First-principles data

1. Al₅P₂As₂Sb [I4̄m2]: GFN1-xTB (tight binding) Voigt–Reuss–Hill shear modulus 15.04 GPa, aggregate Young's modulus Y (VRH) 42.08 GPa, second-order elastic constant C11 119.0 GPa, second-order elastic constant C12 34.14 GPa, second-order elastic constant C13 56.10 GPa, second-order elastic constant C33 94.48 GPa
2. Pb₄SnS₂Te₃ [Cm]: r²SCAN CBM effective mass 0.20 m0
3. PtMo₂Ti₃ [P4/mmm], at 2 GPa: HSE lowest zone-center optical phonon frequency (negative if imaginary) 60.27 cm^-1
4. ZrSc₃ [Cmmm]: HSEsol computed bandgap 0.0 eV
5. AgTi [P4/mmm]: HSE atomic volume 17 A^3/atom; vs experimental value: volume = 17.17 Å³/atom (diffraction)
6. Sn5Si3 [Amm2]: PET-OMAD-S (machine-learned potential) atomic volume 29 A^3/atom
7. B1 cadmium oxide, -2.4% uniaxial strain along [001]: r²SCAN E_strain 3.687 meV per atom, uniaxial stress (+ tensile, − compressive) -3.882 GPa, N(E) within ~0.2 eV of EF 0.041 states/eV per atom
8. AlLaSe₂ [Pmn2₁]: GGA-PBEsol harmonic average of the effective mass of holes over crystal directions 0.351 m0, Voigt–Reuss–Hill shear modulus 40.43 GPa, aggregate Young's modulus Y (VRH) 99.95 GPa, Voigt-Reuss-Hill Poisson ratio ν_VRH 0.236, polycrystalline P-wave velocity 4.511 km s⁻¹
9. Tl₂CaI₄ [C2/m], at 1 GPa: r²SCAN computed bandgap 3.2 eV
10. KRbS₅ [Cm], at 1.5 GPa: r²SCAN atomic volume 27 A^3/atom
11. Cu₁₀PtCo [C2/m], at 1.5 GPa: GGA-PBEsol atomic volume 12 A^3/atom
12. Al2PSb [R3m], +2.25% uniaxial strain along [0001], other dimensions held: GGA-PBEsol (remark: without LO-TO splitting) maximum zone-center phonon frequency (no LO-TO splitting) 411 cm^-1
13. ZnMg₂N₂ [I4/mmm]: HSE computed smallest direct gap 1.449 eV
14. RuYLa₂Ba [P4/mmm]: r²SCAN (remark: doubtful) out-of-plane (c-axis) ρλ product 22.00 10⁻¹⁶ Ω m²
15. Ba2ErBiO6 [Fm-3m], on the lattice of Ba2ErSbO6: GGA-PBEsol N(E) within ~0.2 eV of EF 0.682 states/eV per atom, spin polarization around the Fermi energy -100 %, largest local magnetic moment (spin contribution) 2.865 Bohr magnetons
16. Rh₉CrTa₂ [P3̄m1]: GGA-PBEsol N(E) within ~0.4 eV of EF 0.806 states/eV per atom, spin polarization around the Fermi energy 26.28 %, Voigt–Reuss–Hill shear modulus 167.9 GPa, aggregate Young's modulus Y (VRH) 420.6 GPa, second-order elastic constant C11 533.9 GPa, second-order elastic constant C12 171.7 GPa
17. Zn₄BeSSe₄ [R3m]: HSE second-order elastic constant C13 38.23 GPa, second-order elastic constant C33 132.9 GPa, second-order elastic constant C44 29.11 GPa, Voigt-Reuss-Hill Poisson ratio ν_VRH 0.289, polycrystalline P-wave velocity 4.807 km s⁻¹, isotropic aggregate VS 2.617 km s⁻¹
18. SiGe [Fmmm]: M06-SX atomic volume 22 A^3/atom
19. HfGa₂MgO₆ [R3]: MACE-MPA-0 (machine-learned potential) Voigt–Reuss–Hill shear modulus 70.32 GPa, aggregate Young's modulus Y (VRH) 183.8 GPa, second-order elastic constant C11 285.8 GPa, second-order elastic constant C12 133.7 GPa, second-order elastic constant C13 89.29 GPa, second-order elastic constant C33 244.4 GPa
20. CdCa₂Si [Fm3̄m]: vdW-DF-cx enthalpy of formation -0.4 eV per atom
21. SrCaMgAsBi [Cmc21], on the lattice of SrCaMgAsSb: HSE computed smallest direct gap 1.427 eV
22. Al₄MgAgLa [P4/mmm]: HSE computed bandgap 0.0 eV
23. Al₅PtRu₄ [P4/mmm]: optB88-vdW (remark: doubtful: it includes the strain energy of another functional's geometry) enthalpy of formation -0.7 eV per atom
24. Ba₂SrNBi [P4/mmm]: PET-MAD-S 1.6+D3(BJ) (machine-learned potential) (remark: without LO-TO splitting) maximum zone-center phonon frequency (no LO-TO splitting) 134 cm^-1
25. Al4GaN5 [R-3m]: r²SCAN (remark: doubtful) isotropic average of the lattice thermal conductivity tensor at 300 K 22.69 W/(m·K), κL along the c axis at 300 K 15.00 W/(m·K), isotopically pure lattice thermal conductivity κ_pure at 300 K, averaged over x, y and z 22.80 W/(m·K)
26. AuK₄ICl₂ [P2/m]: r²SCAN atomic volume 36 A^3/atom
27. iodine monobromide (IBr) [Cmcm]: PET-OMat-S+D3(BJ) (machine-learned potential) (remark: doubtful: it relaxed to a cell whose proportions differ from the given one's by over 8%) atomic volume 36 A^3/atom
28. Sc3RuRh2 [P-3m1]: r²SCAN (remark: doubtful: it includes the strain energy of another functional's geometry) enthalpy of formation -0.9 eV per atom
29. ordered Fe₃Sn₀.₅Ge₀.₅ [P4/mmm]: r²SCAN enthalpy of formation 0.0 eV per atom
30. CoCu2In [P4/mmm], on the lattice of PdCu2In: PBEsol+SOC magnetic moment 0.2 Bohr magnetons per atom
31. Pt₈IrMo [P4/m]: WC computed bandgap 0.0 eV
32. Au₂CuTa₄ [Cmmm], on the lattice of Ta4CuNi2: WC N(E) within ~0.2 eV of EF 0.641 states/eV per atom